First-principles data

- SnMn<sub>4</sub>Cs<sub>2</sub>As<sub>2</sub> (I4/mmm): r2SCAN+rVV10 ΔH<sub>f</sub> -0.42 eV/atom
- BeBiCl<sub>5</sub> (Cmcm): r2SCAN+rVV10 ΔH<sub>f</sub> -1.36 eV/atom
- PtSi2P2 (P21/c): HSEsol ΔH<sub>f</sub> -0.47 eV/atom
- half-Heusler NiScSb (F-43m): r2SCAN with spin-orbit coupling r2SCAN+SOC band gap 0.33 eV [measured: band gap = 0.38 eV (Arrhenius fit of resistivity)]
- Zn<sub>3</sub>OsHo<sub>4</sub> (Im-3m), compare: mixture: LDA (remark: 4f levels left out) LDA equilibrium volume 19.46 A^3/atom, energy of formation ΔE<sub>f</sub> (DFT-LDA) -0.346 eV/atom
- NbCuBaSe<sub>4</sub> (I-4): HSE06 theoretical direct band gap 2.47 eV
- AgKF<sub>3</sub> (Fd-3m): r2SCAN mass density 3.85 g/cc, cohesive energy 3.18 eV/atom, total density of states (TDOS) at E<sub>F</sub> 0.326 per eV per atom
- Lu<sub>4</sub>N<sub>2</sub>S<sub>3</sub> (Pnnm): HSE06 theoretical direct band gap 2.42 eV
- FeCuS<sub>2</sub> (I-42d): r2SCAN mass density 4.23 g/cc, energy relative to competing phases -64 meV per atom, cohesive energy 4.16 eV/atom [measured: density = 4.2 g/cm³ (chalcopyrite, approximate)]
- CoNiCs<sub>2</sub>O<sub>4</sub> (Cmc2<sub>1</sub>): r2SCAN+U largest atomic magnetic moment 2.71 Bohr magnetons, μ<sub>0M</sub> 0.00 T, magnetic energy difference ΔE = E<sub>other</sub> − E<sub>FM</sub> (lowest-energy other order) -176 meV per magnetic atom
- FeO<sub>2</sub> (C2/m): r2SCAN+U V/N 11.6 A^3/atom [measured: FeO2 (P1): volume = 14.21 Å³/atom (diffraction)]
- Hf2Br6Cl (C2): r2SCAN+rVV10 mass density 5.13 g/cc, energy relative to competing phases 18 meV per atom, cohesive energy 4.22 eV/atom
- Nb<sub>3</sub>CeO<sub>9</sub> (Ima2): r2SCAN+U ΔH<sub>f</sub> -3.19 eV/atom
- Na₄CoO₄ (No. 2): PBE V/N 14.1 A^3/atom
- GaBe<sub>3</sub>Hf<sub>2</sub> (R-3m), spin-restricted: r2SCAN mass density 9.16 g/cc, cohesive energy 4.73 eV/atom, total density of states (TDOS) at E<sub>F</sub> 0.83 per eV per atom
- ZnPt3O6 (Cmmm): r2SCAN+rVV10 mass density 11.16 g/cc, energy relative to competing phases -42 meV per atom, cohesive energy 4.61 eV/atom
- FeLi<sub>2</sub>CsF<sub>6</sub> (R-3m): r2SCAN+U (remark: the magnetic order is undecided) largest atomic magnetic moment 4.11 Bohr magnetons, μ<sub>0M</sub> 0.00 T, magnetic energy difference ΔE = E<sub>other</sub> − E<sub>FM</sub> (lowest-energy other order) 0.0 meV per magnetic atom
- CuLuS<sub>2</sub> (P6<sub>3</sub>mc): HSE06 theoretical E<sub>gap</sub> 2.32 eV
- MnZnCl<sub>4</sub> (I-4): r2SCAN+U+rVV10 spin polarisation of the current along its most favourable direction 0.0 %, maximum altermagnetic spin splitting 0.00 eV, mean altermagnetic band splitting 0.000 eV
- Au6SeS3 (P2): r2SCAN+D4 V/N 24.9 A^3/atom
- Zr2Hg3Cd3 (R-3m): r2SCAN incompressibility 92 GPa
- Re<sub>2</sub>ThSi<sub>2</sub> (I4/mmm): r2SCAN ΔH<sub>f</sub> -0.51 eV/atom
- B<sub>2</sub>C<sub>13</sub>N<sub>2</sub> (Pc): r2SCAN+rVV10 V/N 8.8 A^3/atom
- Hg3Se2Br2 (I213): r2SCAN+D4 magnetic moment per atom 0.00 μB/atom
- Pd<sub>2</sub>IBrCl<sub>2</sub> (Pc): r2SCAN+rVV10 V/N 25.7 A^3/atom
- TiThB<sub>4</sub> (Cmmm): PBE mass density 7.84 g/cc, energy relative to competing phases 98 meV per atom, cohesive energy 6.79 eV/atom, total density of states (TDOS) at E<sub>F</sub> 0.24 per eV per atom
- MgEu<sub>3</sub> (Immm): r2SCAN magnetic moment per atom 5.93 μB/atom
- PdNa<sub>2</sub>O<sub>3</sub> (C2/m): r2SCAN mass density 5.03 g/cc, energy relative to competing phases -119 meV per atom, cohesive energy 3.71 eV/atom [measured: PdNa2O3 (hexagonal, α-NaFeO2 type, R-3m): density = 4.92 g/cm³ (X-ray density, X-ray diffraction)]
- MgScO(BO3) (C2/m): PBE V/N 10.6 A^3/atom
- SiO<sub>2</sub> (I4<sub>1</sub>/amd): r2SCAN V/N 20.1 A^3/atom [measured: SiO2 (P3121): volume = 12.62 Å³/atom (diffraction)]
- AgKCs<sub>2</sub>Cl<sub>6</sub> (Fm-3m): r2SCAN+rVV10 largest atomic magnetic moment 0.64 Bohr magnetons, μ<sub>0M</sub> 0.00 T, magnetic energy difference ΔE = E<sub>other</sub> − E<sub>FM</sub> (lowest-energy other order) -16 meV per magnetic atom
- NaAsSeS (Cc): r2SCAN theoretical E<sub>gap</sub> 1.56 eV